(110)-oriented CsCl-type HfRu surface, 11.3 Å film
functional: WC
remark: doubtful: it includes the strain energy of another functional's geometry
surface energy: 2.53 J/m²

(100)-oriented B11 TiCu surface, 9.2 Å film
functional: DFT (PBE)
work function: 3.61 eV

GeBi2Sb2Te7 [P3m1], neutral antisite Bi on the Sb sublattice (site 1 of 2), 36-atom cell
functional: HSE06@PBE
computed widest gap near the Fermi level: 0.485 eV
computed gap between filled and empty levels: 0.485 eV

InAlPSb [R3m], (11-20) surface, 4.3 Å film
functional: PBEsol+D3(BJ)
remark: doubtful: it includes the strain energy of another functional's geometry
surface energy: 0.77 J/m²

ordered In0.75Ga0.25Se0.75S0.25, free-standing 2D crystal
functional: r2SCAN meta-GGA
computed band gap: 1.85 eV

BaPbGe2 [C2/m]
functional: MS2
remark: doubtful: it includes the strain energy of another functional's geometry
formation energy: -0.30 eV per atom

SnGeSe2 [P21/m]
functional: SCAN
computed band gap: 0.65 eV

RuIr, (110) film, about 8 Å thick ({100} on the underlying cubic axes)
functional: DFT-LDA
work function: 5.63 eV

TaMoSe4 [P-6m2], substitutional Bi impurity at the Se site (next to 3 Ta), 1 in 16
functional: vdW-DF2
density of states within about 0.4 eV of the Fermi level: 0.314 states/eV per atom

Ti2NbVO8 [Cmm2]
functional: SevenNet-l3i5 (machine-learned potential)
bulk modulus: 196 GPa

TaMoN [P4/nmm]
functional: DFT-LDA
density of states within about 0.4 eV of the Fermi level: 0.291 states/eV per atom

(111)-oriented fcc Sn surface, 8.2 Å film
functional: CHGNet 0.3.0 (machine-learned potential)
surface energy: 0.21 J/m²
expt.: Sn (I41/amd): mean surface energy = 0.68 J/m² (polycrystal)

KBa4Sb3O [I4/mcm], neutral O vacancy, 36-atom cell, from the pure elements
functional: MACE-MPA-0 (machine-learned potential)
formation energy: 5.30 eV

(11-20)-oriented hcp Cu surface, 3.8 Å film
functional: DFT (PBE)
mean distance to the nearest neighbour: 2.480 Å
distance between the film's outermost nuclei: 2.450 Å
shortest distance between two atoms: 2.450 Å

(110)-oriented antifluorite K2PtCl6 surface, 6.9 Å film
functional: DFT (PBEsol)
mean distance to the nearest neighbour: 2.509 Å
distance between the film's outermost nuclei: 6.447 Å
shortest distance between two atoms: 2.309 Å

ordered Ba0.25Sr0.75Ag2As2 [I4/mmm]
functional: PET-OMAD-S (machine-learned potential)
highest zone-centre vibration of the computed cell: 195.1 cm⁻¹
energy of mixing from BaAg2As2 and SrAg2As2 in the I4/mmm structure: 2.168 meV/atom

W2MoReS8 [Pmm2]
functional: DFT (PBE)
density of states within about 0.4 eV of the Fermi level: 0.231 states/eV per atom

(100)-oriented MoSi2-type FeAl2 surface, 7.4 Å film
functional: MACE-MPA-0 (machine-learned potential)
surface energy: 2.03 J/m²

FeNiB2 [Amm2]
functional: RPBE
density of states within about 0.2 eV of the Fermi level: 0.379 states/eV per atom
mean Fermi velocity: 3.538 10⁵ m/s
spin polarisation near the Fermi level: 12.60 %
largest spin moment on one atom: 1.197 μB

(11-20)-oriented MgTiNi2Bi2 surface [R3m], 6.4 Å film
functional: DFT (PBE)
computed band gap: 0.00 eV

(100)-oriented TiMoSi2 surface [Imm2], 7.7 Å film
functional: DFT-LDA
work function: 4.10 eV

B1 HfN, substitutional Zr impurity at the Hf site, 12.5% Zr
functional: DFT (PBE)
lattice constant a: 4.554 Å
mean distance from the doped site to its 6 nearest neighbours: 2.301 Å
change in volume per atom: 0.367 %

FeSb [P63/mmc]
functional: DFT (PBE)
density of states within about 0.2 eV of the Fermi level: 0.933 states/eV per atom
mean Fermi velocity: 3.088 10⁵ m/s
spin polarisation near the Fermi level: -45.57 %
largest spin moment on one atom: 1.334 μB

In3SbS4 [I-43m]
functional: GW (G₀W₀@PBE)
computed band gap: 1.32 eV

CrSiTe3, free-standing 2D crystal
functional: r2SCAN meta-GGA
largest spin moment on one atom: 3.331 μB

(11-20)-oriented Al3PAs2 surface [P3m1], 4.0 Å film
functional: DFT (PBE)
surface energy: 0.60 J/m²

(0001)-oriented CoNi2 surface [P-3m1], 6.0 Å film
functional: r2SCAN meta-GGA
remark: doubtful: it includes the strain energy of another functional's geometry
surface energy: 1.93 J/m²

(010)-oriented InGaAlP3 surface [Imm2], 7.9 Å film
functional: r2SCAN meta-GGA
ionization energy: 5.60 eV

ferroelectric LiTaO3 [R3c]
functional: DFT-LDA
shear modulus (Hill average): 94.89 GPa
Young's modulus (Hill average): 232.4 GPa
elastic constant C11: 249.2 GPa
elastic constant C12: 59.62 GPa
elastic constant C13: 93.36 GPa
elastic constant C33: 284.6 GPa
expt.: shear modulus = 92.02 GPa (trigonal, 298 K, Hill average of measured adiabatic single-crystal elastic constants), Young's modulus = 200 GPa (approximate value), C11 = 233 GPa (298 K), C12 = 46.53 GPa (296 K, ultrasonic velocities), C13 = 80 GPa (single crystal, 298 K, constant field), C33 = 271 GPa (single crystal, 298 K, constant electric field)

ordered Cd0.25Hg0.25Zn0.5S [P3m1], neutral antisite Cd on the Hg sublattice, 32-atom cell
functional: optB88-vdW
computed widest gap near the Fermi level: 0.847 eV
computed gap between filled and empty levels: 0.847 eV

CoNi2Si6 [Fmmm]
functional: r2SCAN meta-GGA
density of states within about 0.4 eV of the Fermi level: 0.133 states/eV per atom

stishovite (SiO2), (001) surface, 5.4 Å film
functional: DFT (PBE)
surface energy: 0.70 J/m²
expt.: SiO2 (phase not stated): mean surface energy = 0.287 J/m² (surface free energy in vacuo)